r2SCAN + Kubo-Greenwood on PBEsol geometries predicts that gallium atoms randomly occupying aluminum lattice sites in CuAl₂ (I4/mcm) (c = 24.8/100 per lattice site, or 37% relative to Al sites only, static ions, directional average) (remark: may be somewhat high, as the method gives the perfect crystal a resistivity too) has a residual resistivity of 4.7 μΩ cm and a residual resistivity per defect concentration of 0.19 μΩ cm per % of sites.

r2SCAN molecular dynamics gives the recoil ejection of HfF from the surface of fluorinated m-HfO₂(001) with 7.6 bridging F nm⁻², plus 5.7 nm⁻² O → 2 F replacements (outward-normal kick to HfF (2× Hf-O, 5× Hf-F surface bonds, Hf at −1.61 Å relative to the highest atom), 1.06 nm² cell area, 0 K, one trajectory, 7.658 eV recoil, fragment comprising the kicked atoms and ligands that remained bound to them, less any that dissociated) (remark: may be off, as the trajectory didn't conserve energy well) a greatest force pulling the departing fragment back of 3.39 eV/Å and a rise of the departing fragment at the greatest force of 0.53 Å.

PBEsol on rescaled r2SCAN geometries predicts that a free-standing [110] NW (diameter 1.05 nm) of HfN (Fm3̄m) (periodic Hf₁₂N₁₂ cell of 24 atoms, current parallel to the wire, at 300 K) (remark: not checked against measurements; another spin state competes) has a ballistic conductance (Fermi level shifted by -0.2 eV) of 5.40 G₀, a ballistic conductance (Fermi level shifted by -0.1 eV) of 5.09 G₀, a ballistic conductance (Fermi level shifted by +0.1 eV) of 5.17 G₀ and a ballistic conductance (Fermi level shifted by +0.2 eV) of 4.64 G₀.

HSE gives a selenium substitutional on oxygen in monoclinic ZrO₂ (charge +1, spin 1/2, on the O site with 3 Zr at a mean 2.09 Å, about C1 symmetry, nucleus: Zr with 6 O at 2.05 to 2.28 Å and 1 Se at 2.54 Å, 2.54 Å from the atom with the most spin) (remark: this charge is never the stable one; the isotropic part is numerically unsure by about 3 MHz; the isotropic part lacks core polarization) an isotropic ⁹¹Zr hyperfine coupling a of -15.3 MHz.

rev-vdW-DF2 predicts that the band of the Ga-O stretch of O bonded to Ga and Si (one mode per cell) at the reacting site before the step O-SiH2(NHtBu)* + H2O → O-SiH2(OH)* + tBuNH2 (earlier: SiH2(NHtBu)2 binds at O-H and loses NHtBu as tBuNH2) on a-InGaZnO₄ with 6.9 surface OH sites per nm² (in-plane cell area of 1.2 nm²) (remark: one small patch, and a learned potential made the glass) has a mean length of the stretching bonds of 1.805 Å.

When Ga2O3 (monoclinic beta, C2/m) is measured, the band gap is 4.56 eV (ceramic, UV-vis absorption). r²SCAN predicts that Ga₂O₃ (C2/m) (β-Ga2O3 structure, b < c < a, β = 104°) (remark: on a k-mesh that may miss the band edges) has a calculated band gap of 2.96 eV.

LAK on r2SCAN geometries gives an O atom (bonded to 1 In, 2 Ga and 1 Zn; 2.54 Å from the defect) at interstitial H (charge -1; as H on metal; nearest metals Ga at 1.6 Å, Ga at 1.6 Å, Ga at 2.5 Å, Ga at 3.1 Å and Ga at 3.3 Å) in amorphous multicomponent oxide with In, Ga and Zn cations in a mole ratio of 1:4:1 (remark: such values missed their lab check; a learned potential made the glass; usually not the lowest form at this charge; includes a lasting rearrangement of the glass) a quadrupole coupling C_Q of ¹⁷O of -2.65 MHz.

r²SCAN predicts that an O atom (bonded to 1 In and 2 Ga at 1.84 to 2.25 Å) in amorphous In-Ga-Zn oxide (In:Ga:Zn = 2:3:1) (defect-free, quenched sample 7) (remark: such values missed their lab check; a learned potential made the glass; the sign means little, as η is near 1) has a quadrupole coupling C_Q of ¹⁷O of -5.47 MHz and a field-gradient asymmetry η of 0.96.

ωB97M-V//ωB97X-D3(BJ) gives the gas-phase ligand exchange TaF5 + In(CH3)3 → Ta(CH3)F4 + In(CH3)2F (remark: not checked against measurements) a reaction enthalpy at 298 K of 45.5 kJ/mol, a Gibbs energy of reaction at 100 °C and 1 bar of 42.8 kJ/mol, a Gibbs energy of reaction at 200 °C and 1 bar of 42.0 kJ/mol, a Gibbs energy of reaction at 300 °C and 1 bar of 41.1 kJ/mol and a Gibbs energy of reaction at 400 °C and 1 bar of 40.2 kJ/mol.

DLPNO-CCSD(T)/CBS//B3LYP-D4 plus ωB97M-V/SMD solvation predicts that the transformation of H₂O plus Hf(OH)₃(NH₂) into NH₃ plus Hf(OH)₄ under aqueous conditions (1 mol dm⁻³ in pure water, undissociated forms, no explicit solvent) (remark: checked against only a few measurements) has a Gibbs energy of reaction at 25 °C of -71.5 kJ/mol.

BEEF-vdW on rev-vdW-DF2 geometries predicts that an ordered monolayer of the phosphonic acid C11H23O3P (R-PO(OH)2 → RPO3H* + ½ H2, R = undec-10-enyl) on bare Ni(111) (remark: not checked against measurements; a small difference, which magnifies errors) has a reaction energy per added molecule (on going from 3.21 to 3.85 per nm², negative if favourable) of -1.5 eV and a reaction energy per added molecule (on going from 3.85 to 4.81 per nm², negative if favourable) of -2.4 eV.

rev-vdW-DF2 predicts that the band of the skeletal bend at CH bonded to two C and Ru (mixed with the antisymmetric Ru-C stretch of CH bonded to two C and Ru; the lower in wavenumber of 2 such; one mode per cell) at the reacting site before the step O-Ru(EtCp)* + N2H4 → O-Ru(NHNH2)* + EtCpH (earlier: Ru(EtCp)(dmpd) binds at O-H and loses dmpd as Hdmpd; dmpd = 2,4-dimethylpentadienyl) on α-cristobalite SiO₂(101) slab bearing 4.9 single silanols (≡Si-OH) per square nanometer of surface (in-plane cell area of 1.6 nm²) (remark: not checked against measurements) has an infrared intensity (per cell, field normal to the surface) of 0.2 km/mol.

r²SCAN predicts that a Zn atom (bonded to 4 O; 2.78 Å from the defect) at interstitial H (charge -1; as a hydroxyl; nearest metals Zn at 2.5 Å, Zn at 2.7 Å, Zn at 2.8 Å, Zn at 2.8 Å and Ga at 3.0 Å) in amorphous In-Ga-Zn oxide (In:Ga:Zn = 1:1:4) (remark: such values missed their lab check; a learned potential made the glass; metals trap two of the electrons, and in HSE06 such forms are almost never as stable as charge +1; the sign means little, as η is near 1) has a quadrupole coupling C_Q of ⁶⁷Zn of -20.4 MHz and a field-gradient asymmetry η of 0.95.

r2SCAN-D4//ωB97X-D3(BJ) gives the gas-phase dissociative electron attachment e⁻ + Te(NH2)(OtBu) → Te(OtBu)⁻ + NH2 (remark: not checked against measurements) a thermochemical threshold energy at 0 K of 0.48 eV.

r2SCAN+rVV10 predicts that a C atom (bonded to O and 2 C; one of 2 alike) of intact adsorbed 2,2,6,6-tetramethyl-3,5-heptanedione (enol) on Ru(0001)-p(2×2)-O (θ = 1/4, hcp sites) (adsorbate coverage of 0.57 per nm²) has a bond length C-O of 1.27 Å, a shortest bond length C-C of 1.42 Å, a longest bond length C-C of 1.52 Å and a height above the adsorbate-free surface's top heavy atom of 2.3 Å.

r2SCAN+rVV10 gives the band of the scissor of SiH2 bonded to C and Ge (one mode per cell) at the reacting site after the step SiH3CH3(g) → SiH2CH3* + H* (at two bonded surface atoms (bare Ge and bare Ge)) on otherwise hydrogen-terminated Si(110) surface (in-plane cell area of 1.3 nm²) (remark: the product may have lower forms) a harmonic wavenumber of 938 cm-1 and a harmonic wavenumber with D in place of H of 687 cm-1.

r²SCAN predicts that an O atom (bonded to 1 Ga and 2 Zn; 1.90 Å from the defect) at interstitial H (charge +1; as a hydroxyl; nearest metals Zn at 2.4 Å, Zn at 2.5 Å, Zn at 2.6 Å, Zn at 2.6 Å and Ga at 2.8 Å) in non-crystalline Ga-Zn oxide of metal composition Ga:Zn = 1:5 (remark: such values missed their lab check; a learned potential made the glass) has a quadrupole coupling C_Q of ¹⁷O of 5.08 MHz and a field-gradient asymmetry η of 0.20.

r2SCAN molecular dynamics gives the recoil ejection of AlF from the surface of reconstructed a-Al₂O₃ surface with OH, where F has displaced OH at 5.4 per square nanometre (outward-normal kick to AlF (2× Al-O, 2× Al-F surface bonds, Al at −1.39 Å relative to the highest atom), 1.11 nm² cell area, 0 K, one trajectory, 12.31 eV recoil, fragment comprising the kicked atoms and ligands that remained bound to them, less any that dissociated) (remark: a learned potential made the glass) a kinetic energy of the departing fragment along the normal (at 103.99 fs) of 0.85 eV and a kinetic energy of the departing fragment along the normal (at 139.99 fs) of 0.29 eV.

PBEsol (partly with r2SCAN force constants) + T-matrix and Boltzmann transport gives an arsenic substitutional on selenium in sphalerite ZnSe (charge -1, defect conc. 1E20 cm-3, w/o free-carrier scattering) (remark: the same calculation in r2SCAN missed its lab check on dopants that give free carriers; the defect's scattering is probably a little low; the change in the bonds probably reaches beyond the atoms calculated) a lattice thermal conductivity at 300 K (with only the defect's force-constant change) of 17.3 W/(m K).

r2SCAN on HSE06 geometries gives Si on B's site next to interstitial H in BN (F-43m) (charge +1, spin 1/2, about C3v symmetry, nucleus: N with 4 B at 1.53 to 1.57 Å, 3.13 Å from the atom with the most spin, mean of 3 alike) (remark: this charge is never the stable one) a quadrupole coupling eQVzz/h of ¹⁴N of -0.16 MHz and a net spin on the atom (in its Voronoi cell) of 0.010 electrons.

r2SCAN+rVV10 on rescaled r2SCAN geometries predicts that S trapped at a vacancy of Rh in RhAl (Pm-3m) (remark: not checked against measurements; the small cell strains the interstitial, raising its energy) has a log10 of the vacancies per host atom needed to trap half of the S (100 °C) of -52.3, a log10 of the vacancies per host atom needed to trap half of the S (400 °C) of -29.5 and a log10 of the vacancies per host atom needed to trap half of the S (800 °C) of -18.9.

ωB97M-V//ωB97X-D3(BJ) predicts that loss of neutral NC₄H₈ from BCl₂(NC₄H₈)⁻ to form BCl₂⁻ in the gas phase (ligand: pyrrolidino) (remark: not checked against measurements; the ion is at best metastable; a dipole-bound anion wouldn't show in this basis) has a dissociation energy at 0 K of 3.32 eV.

BEEF-vdW on rev-vdW-DF2 geometries predicts that an ordered monolayer of the carboxylic acid C8H8O2 (R-COOH → RCOO* + ½ H2, R = benzyl) on bare Al(111) substrate (3.63 molecules/nm², 1 per cell) (remark: not checked against measurements) has a work function of the uncoated surface of 4.29 eV.

r2SCAN-D4//ωB97X-D3(BJ) predicts that the vapor-phase conversion of Hf(C₂H₅)₂F₂ and Zn(C₂H₅)₂ into Hf(C₂H₅)₃F and Zn(C₂H₅)F by exchange of ligands (remark: not checked against measurements) has a reaction enthalpy at 298 K of 122.1 kJ/mol.

r²SCAN gives a lithium substitutional on aluminum neighboring a scandium substitutional on aluminum in wurtzite AlN (charge -2, atom: Sc with 5 N at 1.96 to 2.85 Å, part of the defect) a Bader charge of Sc (ground state) of 1.83 e.

r2SCAN+rVV10 gives a Cl atom (in Cl2MoO2; bonded to Mo; one of 2 alike) of reacted MoO2Cl2 (turned into Cl3MoO2 (with Cl from the slab, on Si)) on Si₀.₅Ge₀.₅(100)-(2×1):Cl with one Cl per dimer atom (adsorbate coverage of 0.82 per nm²) (remark: one random arrangement of the alloy; other products may be lower) a bond length Cl-Mo of 2.29 Å and a height above the adsorbate-free surface's top heavy atom of 2.2 Å.

RPBE + transition-state theory with a kT/h prefactor predicts that a Ge dangling bond with mixed back-bonding (two Si, one Ge) near SiO₂-covered relaxed Si₀.₅Ge₀.₅(001) (0.9 Å into the Si0.5Ge0.5 from interface 1, total charge 0, reaction: Ge-H + HF → Ge-F + H2) (remark: one path at one site in one model; not checked against measurements) has a log10 of the zero-point-corrected forward rate per second (at 125 °C) of -7.2, a log10 of the zero-point-corrected forward rate per second (at 400 °C) of 1.2, a log10 of the zero-point-corrected reverse rate per second (at 125 °C) of 2.5 and a log10 of the zero-point-corrected reverse rate per second (at 400 °C) of 7.0.

rev-vdW-DF2 predicts that a WS₂ multilayer of 6 layers stacked AbA CaC AbA BcB CaC AbA (site letters run upward through the stack, cations lowercase and anions uppercase) (remark: not checked against measurements) has a valence band maximum relative to the vacuum above of -5.453 eV and a conduction band minimum relative to the vacuum above of -4.461 eV.

RPBE//r2SCAN+rVV10 predicts that the reaction Zr(en)* + 4 F* → ZrF4(en)(g) (en = ethylenediamine) at the added Zr atom (originally bonded to 6 F) on β-ZrF4(100) with one added ZrF4 unit (1.54 nm² cell) (remark: not checked against measurements) has a desorption energy of the etch product of 0.28 eV.

LC-ωPBE-D3(BJ)/SMD//B3LYP-D4 gives the scission of the Si-N bond of Si(NH₂)₃-N(SiH₃)₂ (a Si3N4 model cluster) by NH₂O⁻ in aqueous solution (with 3 extra explicit water molecules and 1 M etchant, via an associative route) (remark: this method missed its lab check; ωB97M-V's Si-N barriers are far below those from measured etch rates) a Gibbs energy barrier at 25 °C (largest rise from the reactants or any minimum reached first) of 67.6 kJ/mol and a log10 of the Eyring rate per bond in s⁻¹ (25 °C, 1 mol/L of etchant) of 1.0.

r²SCAN predicts that an antimony substitutional on hafnium in zircon-type HfSiO₄ (spin-polarized, total moment 1 μB at charge state 0 and 0 μB at charge state -1) (remark: one charge is never the lowest (negative U); such barriers missed their lab check, and real ones can be far lower) has a classical capture barrier from the configuration-coordinate curves (electron capture at charge 0) of 1.18 eV, a Marcus capture barrier (electron capture at charge 0) of 1.37 eV, a classical capture barrier from the configuration-coordinate curves (hole capture at charge -1) of 0.61 eV and a Marcus capture barrier (hole capture at charge -1) of 0.43 eV.

HSE06-D3(BJ)//r2SCAN+rVV10 predicts that the ligand transfer F* + Hhfac → hfac* + HF, which hands hfac to a top Ga atom (originally bonded to 3 N and 3 F) on GaN(0001) with F at three quarters of a monolayer relative to the top Ga layer (surface area of 1.40 nm² per cell) (remark: not checked against measurements; other bonds change too; the polar slab has an unscreened field) has an adsorption energy before reaction (negative if bound) of -1.80 eV, a reaction energy (from the separated reactants to the separated products) of -1.08 eV, a reaction energy (from the separated reactants to the adsorbed products, before desorption) of -2.41 eV and a desorption energy of the gaseous product of 1.34 eV.